First-principles data

AgI (F-43m)
functional: LDA
heat of formation: -0.1 eV per atom
experiment: formation enthalpy = -14.91 kcal/mol (zinc blende (γ))

orthorhombic samarium monoaluminate
functional: vdW-DF3-opt2
G$_{iso}$: 118 GPa
orientation-averaged Young's modulus: 293 GPa
isotropic transverse contraction ratio: 0.244
elastic tensor component C$_{11}$: 298 GPa
elastic tensor component C$_{12}$: 103 GPa
elastic tensor component C$_{13}$: 114 GPa
experiment: shear modulus = 123 GPa (perovskite, isotropic aggregate)

Ti$_2$Sm$_2$O$_5$S$_2$ (No. 139)
functional: PBE0
lattice constant a: 3.802 Å
cell length c: 23.075 Å
experiment: a = 3.819, c = 22.964 Å (diffraction)

Bi$_2$Ba$_3$TeO$_9$ (No. 165)
functional: vdW-DF3-opt2
lattice constant a: 6.222 Å
cell length c: 14.772 Å
experiment: a = 6.183, c = 14.864 Å (diffraction)

geikielite (magnesium titanium trioxide)
functional: RPBE
elastic tensor component C$_{33}$: 240 GPa
elastic tensor component C$_{44}$: 65.7 GPa
elastic tensor component C$_{66}$: 86.1 GPa

Cr7C3 (Pnma)
functional: r2SCAN+D4
heat of formation: 0.0 eV per atom
experiment: formation enthalpy = -149.2 kJ/mol, or -0.1546 eV/atom (298 K, adiabatic oxygen combustion calorimetry)

EuBa$_2$SbO$_6$ (No. 225)
functional: B3LYP
computed bandgap energy: 3.5 eV

VCu$_2$RbS$_4$ (No. 40)
functional: BLYP
average volume per atom: 26 Å^3/atom
experiment: volume = 22.71 Å³/atom (293 K, diffraction)

orthorhombic YF3 (Pnma)
functional: r2SCAN+D4
heat of formation: -4.5 eV per atom
experiment: formation enthalpy = -1718 kJ/mol (298.15 K, calorimetry)

bunsenite (nickel monoxide), r2SCAN+U relaxed structure
functional: r2SCAN+U with independent particles and r2SCAN+U's gap, at long wavelengths
refractive index: 2.31
Δn: 0.00180
experiment: refractive index = 2.37 (293 K), size of the birefringence = 0.003 (at 590 nm, thin layer, single antiferromagnetic domain below Néel temperature, optic axis [111], approximate)

Na$_2$SO$_3$ (disodium sulfite) (No. 147)
functional: PBE
computed bandgap energy: 4.9 eV

ZrS$_3$ (zirconium trisulphide) (No. 11)
functional: BLYP
remark: it relaxed far from the starting structure
lattice constant a: 5.323 Å
b: 3.719 Å
cell length c: 14.337 Å
unit-cell angle β: 92.32 degrees
experiment: a = 5.134, b = 3.636, c = 9.003 Å (powder XRD, on the paper's own axes)

L21 MnRh$_2$Ge
functional: MS2
net spin moment: 1.3 μB/atom
experiment: saturation moment per atom = 1.07 μB (L21, spontaneous magnetisation at 4.2 or 5 K)

β-lithium metagallate
functional: HSE06+D3
ε$_{inf}$: 2.99
experiment: electronic permittivity = 3.03 (along a, by spectroscopic ellipsometry)

Heusler Ru2HfSn (Fm-3m)
functional: PBE0
computed smallest direct gap: 0.94 eV

TbMnO3 (Pnma)
functional: revPBE
static dielectric constant κ: 24
experiment: static permittivity = 18.33 (single crystal, along b, 5 K, infrared reflectivity)